## zinc blende tin monocarbide, neutral C-on-Sn antisite, 32-atom cell
r2SCAN results
mean outward NN displacement Δr around the defect: -0.473 angstrom
maximum host-atom displacement: 0.473 angstrom

## Ba2In2O5 (space group C2/m)
r2SCAN results
average electron effective mass: 0.32 mₑ

## Ga$_8$Se$_5$S$_3$ (space group P3m1), Ge substitutional on Ga (site 2 of 8), 1 in 24
rVV10 results
remark: doubtful
net spin magnetisation per cell: 0.250 μB
maximum local spin moment: 0.036 μB

## CaRhZn (space group Pnma), (010) surface, 13.1 Å film
r2SCAN+rVV10 results
work function: 3.53 eV

## TaAsO$_5$, (100) surface slab, about 10 Å thick (on the ordered crystal's own axes), with Se for the outermost O
r2SCAN results
IP: 5.70 eV

## V4NiGa (space group Cmmm), (100) surface, 5.9 Å film
PBEsol results
work function: 4.59 eV

## Pd$_2$Cu$_2$Sn (space group C2/m)
PBEsol results
atomic volume: 14.5 Å³ per atom

## Ba$_3$RuCu$_2$O$_9$ (space group P$\bar{3}$m1), neutral Cu vacancy, 30-atom cell, from the pure elements
MACE-MPA-0 (machine-learned potential) results
defect formation energy: 2.39 eV

## CaLaTi2O6 (space group R32), neutral Ti vacancy, 40-atom cell, from the pure elements
SevenNet-0 (machine-learned potential) results
defect formation energy: 3.11 eV

## NaTaOCl$_4$ (space group C2/m)
r2SCAN+rVV10 results
atomic volume: 22.1 Å³ per atom

## CaPdAgSi$_2$ (space group I$\bar{4}$m2), (100) facet, 6.3 Å film
PET-OMAD-S (machine-learned potential) results
γ$_{surf}$: 1.15 J/m^2

## Y$_2$Rh$_3$Si (space group P6$_3$/mmc), (10$\bar{1}$0) facet, 9.5 Å film
optB88-vdW results
work function: 3.40 eV

## VCr3 (space group Cmcm)
SOGGA results
remark: doubtful: it includes the strain energy of another functional's geometry
formation energy from the elements: -0.06 eV per atom

## Sc$_6$Mn$_3$Al$_2$GaC$_3$ (space group C2/m)
PET-OMat-S (machine-learned potential) results
polycrystalline shear modulus in the Voigt-Reuss-Hill approximation: 82.94 GPa
E$_{VRH}$: 204.7 GPa
maximum zone-centre phonon frequency ω$_{max}$ of the modelled cell: 776.0 cm⁻¹
energy of mixing ΔE$_{mix}$ (reference states: Sc$_2$MnGaC and Sc$_2$MnAlC, both in space group P4/mmm): -0.724 meV/atom
isotropic Poisson ratio (VRH): 0.234
aggregate compressional wave velocity V$_P$: 7.461 km/s

## dicalcium stannate (space group Pbam), Ta substitutional on Sn, 1 in 4
r2SCAN results
substitution energy: -2.91 eV

## CuRu$_4$Ni$_3$ (space group P2/m)
r2SCAN results
length of lattice vector a: 4.513 angstrom
lattice parameter b: 2.600 angstrom
c-axis lattice parameter: 8.508 angstrom
theoretical density: 10.85 g/cc
⟨d$_{NN}$⟩: 2.542 angstrom
average bond length from Cu to its 12 closest atoms: 2.585 angstrom

## gallium(III) antimonide, Be substitutional on Ga, 1 in 16
HSE06 results
calculated maximum bandgap in the neighbourhood of the Fermi energy: 0.932 eV
calculated gap between the highest occupied and lowest unoccupied levels: 0.000 eV
measured: undoped GaSb (cubic, F-43m): band gap = 0.72 eV (300 K)

## InAl4As3Sb2 (space group Imm2), (100) surface, 8.4 Å film
PBEsol results
IP: 4.87 eV

## Ti5CuSb2 (space group C2/c), Zn substituting for Cu, 1 in 4
r2SCAN+rVV10 results
density of states within about 0.4 eV of the Fermi energy: 0.999 states/eV per atom

## MgHgS2 (space group Cm), (010) surface, 8.2 Å film
HSE06 results
CBM depth below vacuum: 3.95 eV

## SrNiAl$_2$ (space group R3m)
r2SCAN results
length of lattice vector a: 4.247 angstrom
c-axis lattice parameter: 17.04 angstrom

## CaPd2Sn (space group P63/mmc), Ge substituting for Sn, 1 in 8
r2SCAN results
density of states within about 0.4 eV of the Fermi energy: 0.477 states/eV per atom

## Zr$_2$PtSi$_2$ (space group P4/mbm), Cu substitutional on Pt, 1 in 6
HSE06 results
substitution energy: 2.23 eV

## NdH2O2Cl (space group P2_1/m)
PBEsol results
length of lattice vector a: 6.107 angstrom
lattice parameter b: 3.825 angstrom
c-axis lattice parameter: 6.698 angstrom
measured: a = 6.213, b = 3.876, c = 6.821 Å (neutron and X-ray diffraction, on the paper's own axes)